Calculated properties

At the HSE06 hybrid DFT level, open-framework Si (Si24) in Cmcm (-1.6% uniaxial strain along [010]) shows a calculated Eg of 0.94 eV. In the lab, unstrained Si (Si24, Cmcm) shows a band gap of 1.35 eV (quasi-direct). At the rev-vdW-DF2 level, AlZnIr2 in P4/mmm shows a calculated Eg of 0.00 eV. According to r2SCAN meta-GGA, HfY2N in Immm (at the lattice parameters of Sc2HfN) has a calculated Eg of 0.00 eV. According to GGA-PBEsol, MoWSiN in Pmm2 has a calculated Eg of 0.00 eV. According to HSE06+D3(BJ), CN2OS2 in P212121 has a calculated Eg of 3.40 eV. According to DD-RSH-CAM, AuC2N3 in Cmcm ((001) in-plane biaxial strain of +1.2%) (remark: doubtful: the step to a band edge, which was taken from another method's bands, may not hold here) has a calculated Eg of 4.84 eV. According to HSE06 hybrid DFT, AgCs2As in Cmcm ((001) in-plane biaxial strain of +4.5%) has a calculated Eg of 1.61 eV. According to PBEsol+DMFT, Mn6SSe2Te3 in Pm (at the lattice parameters of Mg6SSe2Te3) has a calculated Eg of 2.10 eV. According to HSE06 hybrid DFT, CaSb2SnO6 in R3 (+0.75% shear strain between [1-100] and [0001]) (remark: doubtful: the k-points may have missed a band edge, or a crossing of bands) has a calculated Eg of 4.35 eV. At the optB86b-vdW level, ZnFr4AsP in R3m shows a calculated Eg of 0.25 eV. At the GLLB-SC level, B3 BeTe (uniaxial [001] strain of +1.5%, laterally clamped) shows a calculated Eg of 3.15 eV. Measurements on unstrained BeTe (F-43m) find a band gap of 2.8 eV (indirect). According to HISS+SOC, Pb4SSe2Te in P2/m ((001) in-plane biaxial strain of +0.8%) (remark: doubtful: the gap is so narrow that the bands may be crossed or inverted) has a calculated Eg of 0.12 eV. According to vdW-DF2, Mg2LaCu in F-43m has a calculated Eg of 0.00 eV. According to HSE06 hybrid DFT, Ti6C in Cmmm has a calculated Eg of 0.00 eV. At the v2-sregTM level, Pt10RhIr in C2/m (+4.5% (001) biaxial strain, out-of-plane dimension fixed) shows a calculated Eg of 0.00 eV. According to WC, Cu2ZrP2 in P-3m1 (on the lattice of Cu2ZrAs2) has a calculated Eg of 0.00 eV. According to mBJ, PtLi2H6 in Fm-3m ((001) in-plane biaxial strain of +1.2%) has a calculated Eg of 4.06 eV. According to HSE12s, LaBaN in P4/nmm has a calculated Eg of 0.00 eV. At the DD-r2SCANH level, Sn3ZnMg2O6 in Fmm2 shows a calculated Eg of 3.60 eV. According to PBEsol+DMFT, W3Fe5 in P4/mmm (at 4.5 GPa) has a calculated Eg of 0.00 eV. At the HSE12+SOC level, BaSrCuZn in R3m shows a calculated Eg of 0.00 eV. At the HSE06+D3 level, ScBrI2 in C2/m (at 6 GPa) shows a calculated Eg of 1.88 eV. At the HSE06 hybrid DFT level, Bi2Sn2STe4 in R3m (at the lattice parameters of Ge2Bi2STe4) (remark: doubtful: so small a gap may close between the k-points) shows a calculated Eg of 0.07 eV. According to WC, Ti4CN in I-4m2 has a calculated Eg of 0.00 eV. According to HSE06 hybrid DFT, IrTiGe in P-6m2 (+0.75% uniaxial deformation along [0001]) has a calculated Eg of 0.00 eV. Measurements on unstrained IrTiGe (Pnma) find a band gap of 0 eV (a metal, no gap). At the r2SCAN0 level, TiZrBa2O6 in Fm-3m shows a calculated Eg of 4.95 eV. In the lab, TiZrBa2O6 (alloy, Pm-3m) shows a band gap of 3.3 eV (diffuse reflectance). At the AM05 level, Cs5HBr2F2 in C2/m shows a calculated Eg of 3.17 eV. At the HSE06 hybrid DFT level, InTi3 in I4/mmm (-1% uniaxial deformation along [001]) shows a calculated Eg of 0.00 eV. At the GGA-PBEsol level, Au2AgPdIn2 in C2 shows a calculated Eg of 0.00 eV. At the HSE06 hybrid DFT level, InAl4P5 in R3m shows a calculated Eg of 1.79 eV. At the DFT-LDA level, ZnSnS2 in R3m ((0001) in-plane biaxial strain of +1.5%) shows a calculated Eg of 0.64 eV. At the HSE06 hybrid DFT level, stannite-type SnHgCu2Te4 shows a calculated Eg of 0.37 eV.